DFT results

crystal	symmetry	functional	remark	maximum zone-center phonon frequency (no LO-TO splitting) [cm-1]	observed
Cu3TeS3Cl	R3m, #160	PBE	without LO-TO splitting	332	highest zone-centre phonon 359 cm⁻¹ (powder, Raman)
ordered Cs1.5K0.5AgSb	Pm, #6	PET-OMat-S (machine-learned potential)	without LO-TO splitting	176	-